DFT-LDA predicts that the (11-20) surface of AlB2-type HfB2 [P6/mmm] (10.9 Å film) has a work function φ of 4.47 eV. When HfB2 (P6/mmm) is measured, the work function is 3.6 eV (298 K).
GGA-PBE gives ε-Ti2N a heat of formation of -1.33 eV atom⁻¹. Experimentally, it has a formation enthalpy of -397.4 kJ/mol (handbook value quoted as experimental).
r²SCAN gives the (010) surface of Pb2O3 [P21/c] (8.6 Å film) a theoretical energy gap of 1.21 eV.
PBE0@PBE predicts that the (11-20) surface of trigonal ordered Ga0.5Al0.5N [P3m1] (4.7 Å slab) has a theoretical direct band gap of 3.571 eV.
PBE+D3 gives a nanosheet of monoclinic ordered In0.5Ga0.5Te [Pm] (number of layers: 1) an electron affinity χ of 3.90 eV.
PBE+D3(BJ) gives a nanosheet of orthorhombic Sb2Se3 [Pnma] (4-layer-thick film) a cleavage energy of 0.55 J m-2.
GGA-PBEsol predicts that the (11-20) surface of trigonal MgZn2O3 [P3m1] (9.7 Å slab) has a surface energy σ of 1.16 J m-2.
GGA-PBE gives the (10-10) surface of delta-AuSn (11.5 Å slab) an average distance from each atom to its closest neighbor of 2.840 Å, a film thickness (nucleus to nucleus) of 9.719 Å and a closest atom–atom distance of 2.816 Å.
GGA-PBE gives the (11-20) surface of 2H-InAs (4.4 Å slab) an average distance from each atom to its closest neighbor of 2.616 Å, a film thickness (nucleus to nucleus) of 2.701 Å and a closest atom–atom distance of 2.616 Å.
PET-OMat-S (machine-learned potential) predicts that a neutral Al vacancy in wurtzite AlN [P63mc] (36-atom cell, Al-rich) has an E_form of 9.47 eV.
DFT-LDA gives the (0 1 0) surface of orthorhombic In2GaP2As [Imm2] (6.1 Å slab) an average distance from each atom to its closest neighbor of 2.432 Å, a film thickness (nucleus to nucleus) of 4.323 Å and a closest atom–atom distance of 2.376 Å.
DFT-LDA gives trigonal MnZnSe2 [P3m1] a magnetic moment of 1.25 μ_B/atom.
GGA-PBE predicts that the (0 1 0) surface of orthorhombic Fe2CoPt [Immm] (6.4 Å slab) has a work function φ of 5.00 eV.
GGA-PBEsol gives Ag5CuSn2 [Pm] a density of states within about 0.4 eV of the Fermi energy of 0.261 states/eV per atom.
GGA-PBEsol gives RuCu [R-3m] a heat of formation of 0.31 eV atom⁻¹.
DFT-LDA gives a sheet of MoSSe a CBM effective mass of 0.49 m0.
PBE+D3(BJ) gives the (1 1 0) surface of zinc blende AlAs [F-43m] (8.1 Å slab) a VBM depth below vacuum of 5.32 eV. As measured, AlAs (F-43m) has an ionisation energy of 6 eV.
GGA-PBE gives hexagonal Na3Cl2Br [P-6m2] a heat of formation of -1.74 eV atom⁻¹.
r²SCAN gives the (1 1 0) surface of tetragonal BaWO4 [I4_1/amd] (5.7 Å slab) an average distance from each atom to its closest neighbor of 1.927 Å, a film thickness (nucleus to nucleus) of 4.779 Å and a closest atom–atom distance of 1.773 Å.
GGA-PBE gives the (1 0 0) surface of tetragonal PtCuAl4 [I422] (12.3 Å slab) a density of states within about 0.2 eV of the Fermi energy of 0.427 states/eV per atom.
rigid-ion Morse (force field) gives the (001) surface of Ruddlesden-Popper Ba2SnO4 [I4/mmm] (6.6 Å film) a surface energy σ of 0.62 J m-2.
PW91 predicts that monoclinic ordered Hf0.5Zr0.5SnS4 [C2/m] (remark: doubtful: it includes the strain energy of another functional's geometry) has an enthalpy of mixing ΔH_mix from the Imma end members ZrSnS4 and HfSnS4 of -0.048 meV/atom.
r²SCAN predicts that tetragonal LaSnPb2 [P4/mmm] has a volume of 29.4 Å³/atom.
MACE-MPA-0 (machine-learned potential) predicts that a neutral B interstitial in TiCoGe [P31m] (27-atom cell, from the pure elements) has an E_form of 1.47 eV.